Relaxed structures from a DFT study of Mg on Zn's site in ZnTe (F-43m); neutral

They can include metastable forms, forms that only their symmetry keeps from distorting, and reference structures, such as a clean host or a free molecule. Many lattices were held, and may come from another functional.

A supercell with the defect (1 Mg, 32 Te and 31 Zn atoms), relaxed in r2SCAN:
64
Lattice="0 12.228 0 -12.228 0 0 0 0 12.228" pbc="T T T"
Zn -9.15 3.076 0.002
Zn -3.083 3.077 0
Zn -6.116 6.111 0.003
Zn -0.002 6.111 0.003
Zn -9.153 9.145 -0.001
Zn -3.081 9.144 0.003
Zn -6.117 12.225 0.003
Mg -0.003 12.225 0.001
Te -4.585 1.531 1.527
Te -7.63 4.598 1.531
Te -1.529 4.587 1.526
Te -10.698 7.643 1.528
Te -4.595 7.632 1.532
Te -7.642 10.7 1.527
Te -10.638 1.589 1.586
Te -1.588 10.641 1.587
Zn -6.114 3.055 3.06
Zn -0.001 3.078 3.08
Zn -9.172 6.114 3.059
Zn -3.059 6.11 3.06
Zn -0.004 9.147 3.081
Zn -6.118 9.169 3.059
Zn -9.151 12.226 3.083
Zn -3.083 12.225 3.082
Te -7.63 1.535 4.595
Te -1.527 1.531 4.583
Te -10.693 4.599 4.594
Te -4.584 4.587 4.584
Te -7.64 7.644 4.584
Te -1.532 7.633 4.595
Te -10.698 10.7 4.585
Te -4.596 10.696 4.595
Zn -9.173 3.056 6.118
Zn -3.058 3.056 6.114
Zn -6.115 6.112 6.117
Zn -0.001 6.112 6.116
Zn -9.172 9.169 6.114
Zn -3.059 9.169 6.118
Zn -6.116 12.227 6.116
Zn -0.002 12.227 6.116
Te -10.698 1.532 7.64
Te -4.596 1.536 7.628
Te -7.641 4.588 7.64
Te -1.531 4.599 7.629
Te -10.692 7.633 7.629
Te -4.584 7.644 7.641
Te -7.629 10.696 7.629
Te -1.528 10.701 7.64
Zn -3.085 0 9.15
Zn 0 9.146 9.148
Zn -9.151 12.225 9.149
Zn -6.118 3.056 9.172
Zn -0.004 3.078 9.152
Zn -9.172 6.11 9.173
Zn -3.059 6.114 9.173
Zn -6.114 9.169 9.173
Te -1.588 1.59 10.637
Te -10.638 10.641 10.636
Te -7.64 1.53 10.696
Te -10.697 4.588 10.697
Te -4.596 4.599 10.692
Te -7.629 7.632 10.693
Te -1.526 7.644 10.696
Te -4.584 10.7 10.698

A supercell with the defect (1 Mg, 108 Te and 107 Zn atoms), relaxed in r2SCAN:
216
Lattice="0 18.342 0 -18.342 0 0 0 0 18.342" pbc="T T T"
Zn -12.228 -0.001 0.001
Zn -6.115 0 0
Mg -0.002 0 -0.001
Zn -15.261 3.081 0
Zn -9.171 3.058 0
Zn -12.219 6.124 -0.001
Zn -6.125 6.125 0
Zn 0 6.114 0
Zn -15.284 9.171 0
Zn -9.171 9.171 0
Zn -3.058 9.171 0.001
Zn -12.219 12.217 0
Zn -6.124 12.217 0.002
Zn 0 12.227 0
Zn -9.171 15.283 0.001
Zn -3.083 15.257 0.001
Te -10.699 1.528 1.528
Te -4.588 1.53 1.53
Te -13.74 4.602 1.532
Te -7.643 4.587 1.529
Te -1.53 4.586 1.528
Te -16.814 7.643 1.528
Te -10.695 7.647 1.531
Te -4.587 7.643 1.529
Te -13.756 10.699 1.529
Te -7.647 10.694 1.532
Te -1.529 10.699 1.529
Te -4.603 13.739 1.534
Te -16.813 13.755 1.53
Te -10.699 13.755 1.529
Te -13.756 16.811 1.529
Te -7.643 16.813 1.529
Te -16.752 1.59 1.59
Te -1.592 16.751 1.59
Zn -15.261 0 3.083
Zn -9.171 0 3.058
Zn -3.084 -0.002 3.083
Zn -12.224 3.058 3.058
Zn -6.115 3.058 3.058
Zn 0.001 3.082 3.081
Zn -15.283 6.118 3.058
Zn -9.17 6.114 3.058
Zn -3.058 6.115 3.057
Zn -12.228 9.172 3.058
Zn -6.115 9.169 3.059
Zn 0 9.171 3.058
Zn -15.285 12.227 3.058
Zn -9.173 12.227 3.059
Zn -3.059 12.223 3.061
Zn -12.227 15.284 3.058
Zn -6.119 15.283 3.06
Zn -0.003 15.26 3.082
Te -13.74 1.533 4.602
Te -7.643 1.529 4.587
Te -1.53 1.529 4.586
Te -16.809 4.602 4.602
Te -10.697 4.587 4.587
Te -4.586 4.586 4.586
Te -13.755 7.645 4.587
Te -7.643 7.642 4.586
Te -1.529 7.643 4.586
Te -16.813 10.699 4.587
Te -10.7 10.699 4.586
Te -4.588 10.696 4.588
Te -1.533 13.739 4.603
Te -13.756 13.756 4.586
Te -7.645 13.754 4.588
Te -16.813 16.812 4.587
Te -10.699 16.813 4.587
Te -4.603 16.808 4.604
Zn -12.219 -0.001 6.124
Zn -6.125 -0.001 6.126
Zn -0.001 0 6.115
Zn -15.284 3.058 6.118
Zn -9.17 3.058 6.114
Zn -3.058 3.057 6.115
Zn -12.227 6.115 6.115
Zn -6.114 6.114 6.114
Zn -0.001 6.123 6.123
Zn -15.284 9.172 6.114
Zn -9.171 9.171 6.114
Zn -3.058 9.169 6.115
Zn -12.228 12.227 6.114
Zn -6.115 12.227 6.116
Zn -0.001 12.217 6.126
Zn -15.285 15.284 6.115
Zn -9.172 15.283 6.115
Zn -3.059 15.282 6.12
Te -16.814 1.529 7.642
Te -10.695 1.531 7.646
Te -4.587 1.529 7.643
Te -13.754 4.588 7.644
Te -7.643 4.587 7.642
Te -1.529 4.587 7.643
Te -16.811 7.647 7.646
Te -10.699 7.643 7.643
Te -4.587 7.642 7.642
Te -13.755 10.699 7.642
Te -7.643 10.699 7.643
Te -1.532 10.694 7.648
Te -16.813 13.755 7.643
Te -10.7 13.755 7.642
Te -4.588 13.754 7.646
Te -13.756 16.812 7.643
Te -7.647 16.81 7.648
Te -1.529 16.813 7.643
Zn -15.284 0 9.171
Zn -9.171 0 9.171
Zn -3.058 0 9.172
Zn -12.228 3.058 9.172
Zn -6.114 3.059 9.17
Zn 0 3.058 9.171
Zn -15.284 6.114 9.172
Zn -9.171 6.114 9.171
Zn -3.058 6.115 9.17
Zn -12.228 9.171 9.171
Zn -6.114 9.171 9.171
Zn 0 9.17 9.171
Zn -15.283 12.227 9.17
Zn -9.171 12.228 9.171
Zn -3.058 12.228 9.174
Zn -12.227 15.284 9.17
Zn -6.114 15.284 9.173
Zn 0 15.284 9.172
Te -13.755 1.529 10.698
Te -7.647 1.532 10.694
Te -1.528 1.529 10.699
Te -16.813 4.587 10.698
Te -10.7 4.587 10.699
Te -4.587 4.588 10.697
Te -13.755 7.642 10.699
Te -7.643 7.643 10.699
Te -1.531 7.648 10.695
Te -16.81 10.694 10.694
Te -10.699 10.699 10.699
Te -4.587 10.7 10.7
Te -13.754 13.754 10.696
Te -7.642 13.755 10.7
Te -1.528 13.755 10.699
Te -16.813 16.814 10.699
Te -10.694 16.811 10.694
Te -4.586 16.813 10.699
Zn -12.217 0 12.217
Zn -6.125 0.001 12.217
Zn 0 0 12.228
Zn -15.284 3.058 12.227
Zn -9.172 3.059 12.228
Zn -3.058 3.06 12.224
Zn -12.228 6.114 12.228
Zn -6.114 6.115 12.227
Zn 0.001 6.125 12.218
Zn -15.283 9.169 12.228
Zn -9.171 9.171 12.228
Zn -3.057 9.173 12.228
Zn -18.34 12.217 12.217
Zn -12.227 12.227 12.227
Zn -6.114 12.228 12.229
Zn -15.282 15.283 12.223
Zn -9.169 15.284 12.228
Zn -3.057 15.285 12.228
Te -4.603 1.534 13.738
Te -1.533 4.604 13.739
Te -16.808 13.739 13.738
Te -13.738 16.81 13.738
Te -16.813 1.531 13.755
Te -10.698 1.529 13.755
Te -13.756 4.586 13.756
Te -7.645 4.589 13.754
Te -16.812 7.644 13.755
Te -10.699 7.643 13.755
Te -4.587 7.646 13.754
Te -13.754 10.697 13.754
Te -7.642 10.7 13.755
Te -1.528 10.699 13.755
Te -10.696 13.755 13.754
Te -4.585 13.757 13.756
Te -7.642 16.813 13.755
Te -1.53 16.813 13.755
Zn -15.261 -0.002 15.259
Zn -9.171 0 15.284
Zn -3.085 0.001 15.259
Zn -12.227 3.057 15.285
Zn -6.118 3.06 15.283
Zn -0.002 3.082 15.26
Zn -15.284 6.115 15.285
Zn -9.172 6.115 15.284
Zn -3.058 6.119 15.283
Zn -12.227 9.17 15.284
Zn -6.114 9.173 15.284
Zn 0 9.171 15.284
Zn -15.283 12.223 15.283
Zn -9.169 12.228 15.285
Zn -3.057 12.227 15.285
Zn -12.223 15.284 15.283
Zn -6.115 15.284 15.285
Zn 0.002 15.26 15.259
Te -1.592 1.59 16.75
Te -13.755 1.529 16.812
Te -7.642 1.529 16.813
Te -16.813 4.587 16.812
Te -10.699 4.587 16.812
Te -4.603 4.604 16.808
Te -13.755 7.644 16.812
Te -7.647 7.648 16.81
Te -1.528 7.643 16.813
Te -16.813 10.7 16.813
Te -10.695 10.695 16.811
Te -4.586 10.699 16.813
Te -13.739 13.739 16.808
Te -7.642 13.755 16.814
Te -1.529 13.755 16.812
Te -16.752 16.751 16.751
Te -10.698 16.813 16.813
Te -4.587 16.812 16.813
Zn -3.084 3.081 18.34
Zn -15.262 15.258 18.34

A supercell with the defect (1 Mg, 32 Te and 31 Zn atoms), relaxed in HSE06 with r2SCAN's correction to the forces for the k-mesh:
64
Lattice="0 12.2754 0 -12.2754 0 0 0 0 12.2754" pbc="T T T"
Zn -9.188 3.087 0.001
Zn -3.09 3.087 0.001
Zn -6.14 6.135 0.002
Zn -0.002 6.136 0.001
Zn -9.189 9.185 0.001
Zn -3.09 9.185 0.002
Zn -6.139 12.273 0.001
Mg -0.002 12.272 0.002
Te -4.603 1.536 1.533
Te -7.661 4.615 1.538
Te -1.534 4.606 1.533
Te -10.739 7.673 1.533
Te -4.613 7.663 1.537
Te -7.67 10.742 1.533
Te -10.684 1.592 1.587
Te -1.589 10.686 1.589
Zn -6.138 3.067 3.071
Zn -0.001 3.087 3.089
Zn -9.209 6.138 3.071
Zn -3.072 6.134 3.071
Zn -6.142 9.204 3.07
Zn -0.003 9.185 3.091
Zn -9.188 12.274 3.09
Zn -3.091 12.273 3.09
Te -7.661 1.54 4.612
Te -1.534 1.537 4.602
Te -10.736 4.615 4.611
Te -4.602 4.605 4.602
Te -7.671 7.673 4.602
Te -1.538 7.663 4.612
Te -10.739 10.742 4.602
Te -4.613 10.738 4.611
Zn -0.002 -0.001 6.139
Zn -9.209 3.068 6.14
Zn -3.072 3.067 6.138
Zn -6.139 6.136 6.139
Zn -0.003 6.136 6.139
Zn -9.208 9.204 6.138
Zn -3.073 9.205 6.14
Zn -6.141 12.273 6.139
Te -10.739 1.537 7.67
Te -4.612 1.539 7.66
Te -7.671 4.605 7.67
Te -1.538 4.614 7.661
Te -10.736 7.663 7.66
Te -4.602 7.673 7.67
Te -7.661 10.737 7.661
Te -1.534 10.742 7.669
Zn -6.141 3.067 9.206
Zn -0.001 3.088 9.188
Zn -9.208 6.135 9.207
Zn -3.072 6.137 9.208
Zn -6.138 9.204 9.208
Zn -0.002 9.186 9.188
Zn -9.188 12.274 9.188
Zn -3.089 12.274 9.189
Te -7.67 1.536 10.738
Te -1.587 1.592 10.684
Te -10.739 4.606 10.739
Te -4.612 4.614 10.735
Te -7.661 7.663 10.735
Te -1.533 7.673 10.739
Te -10.684 10.687 10.683
Te -4.602 10.741 10.739

A supercell with the defect (1 Mg, 32 Te and 31 Zn atoms), relaxed in PBEsol with r2SCAN's correction to the forces for the k-mesh:
64
Lattice="0 12.1413 0 -12.1413 0 0 0 0 12.1413" pbc="T T T"
Zn -9.084 3.057 0
Zn -3.06 3.056 0.003
Zn -6.072 6.068 0.001
Zn -0.001 6.07 0.001
Zn -9.086 9.081 0.003
Zn -3.061 9.08 0.001
Zn -6.071 12.14 0.001
Mg -0.003 12.138 0.003
Te -4.552 1.52 1.517
Te -7.575 4.566 1.521
Te -1.516 4.556 1.515
Te -10.622 7.589 1.517
Te -4.564 7.578 1.521
Te -7.586 10.626 1.515
Te -10.556 1.585 1.581
Te -1.583 10.558 1.584
Zn -6.072 3.033 3.038
Zn -9.109 6.07 3.038
Zn -3.039 6.066 3.037
Zn -6.076 9.103 3.037
Zn -3.061 -0.001 3.061
Zn -0.003 3.057 3.059
Zn -0.001 9.08 3.062
Zn -9.085 12.138 3.059
Te -7.576 1.524 4.563
Te -1.517 1.521 4.552
Te -10.618 4.566 4.563
Te -4.552 4.554 4.551
Te -7.587 7.59 4.551
Te -1.523 7.578 4.563
Te -10.621 10.624 4.552
Te -4.564 10.62 4.562
Zn -0.001 -0.001 6.071
Zn -9.109 3.034 6.075
Zn -3.038 3.033 6.072
Zn -6.072 6.07 6.071
Zn -0.003 6.07 6.072
Zn -9.107 9.104 6.072
Zn -3.04 9.104 6.074
Zn -6.073 12.139 6.072
Te -10.621 1.52 7.586
Te -4.563 1.523 7.575
Te -7.586 4.556 7.585
Te -1.52 4.567 7.575
Te -10.617 7.578 7.575
Te -4.552 7.59 7.587
Te -7.574 10.621 7.575
Te -1.516 10.626 7.584
Zn -9.085 0 9.085
Zn -6.075 3.033 9.106
Zn 0 3.057 9.085
Zn -9.107 6.067 9.107
Zn -3.038 6.069 9.108
Zn -6.071 9.103 9.108
Zn -0.004 9.082 9.084
Zn -3.06 12.138 9.085
Te -7.585 1.52 10.621
Te -1.581 1.586 10.556
Te -10.621 4.556 10.621
Te -4.564 4.565 10.617
Te -7.576 7.578 10.618
Te -1.517 7.589 10.62
Te -10.556 10.559 10.555
Te -4.552 10.624 10.621
